Calculated properties

Al₃GaP₃As in Cm
functional: GGA-PBE
mean distance from Al to its 4 nearest neighbours: 2.410 Å

Ge₂SiP₃ in Cm, two-dimensional (2D) nanosheet, 1-layer slab
functional: PBE+D3(BJ)
cleavage energy: 0.44 J/m2

K₂TiF₆ in P3̄m1
functional: PET-MAD-S 1.6 (machine-learned potential)
formation energy: -3.57 eV/atom

LuYIr₆B₂C₂ in P6̄m2
functional: SevenNet-l3i5 (machine-learned potential)
highest zone-centre vibration of the computed cell: 724.8 cm⁻¹

Ca₂Zn₂S₃Se in P3m1, (112̄0) surface, 4.2 Å slab
functional: r²SCAN
electron affinity: 2.65 eV

CsICl₂ in R3̄m
functional: LDA
formation energy: -1.45 eV/atom
experiment: formation enthalpy = -511 kJ/mol, or -1.324 eV/atom (powder, reaction calorimetry with aqueous silver nitrate)

TiMoPt₂Ni₂ in Cm, (010) surface, 5.5 Å slab
functional: GGA-PBEsol
surface energy: 2.52 J/m2

graphite (C) in P6₃/mmc, neutral vacancy (V_C) (site 2 of 2), biaxial ε∥ = +3% on (0001), 48 atoms/cell
functional: GGA-PBEsol
calculated gap between filled and empty levels: 0.000 eV

MgZnSe₂ in P3m1, cadmium atom occupying a zinc lattice site (Cd_Zn), 1-in-9 replacement
functional: PBE+D4
remark: doubtful: it includes the strain energy of another functional's geometry
substitution energy: 0.11 eV

CuHfTiSb₃ in Pmm2, neutral hydrogen in an interstitial position (Hᵢ), cell size N_atoms = 24
functional: LDA
density of states within about 0.4 eV of the Fermi level: 0.554 states/eV per atom

zinc-blende GaSb in F-43m, (110) surface, 4.4 Å film
functional: revPBE
ionization potential: 4.78 eV
experiment: ionisation energy = 4.91 eV ((110) face)

Sn3SiGeC3 in P3m1
functional: GGA-PBEsol
remark: doubtful: the cell and its end members may not have kept one structure
energy of mixing from Sn3SiGe4 and Sn3SiC4 in the P3m1 structure: -170.5 meV/atom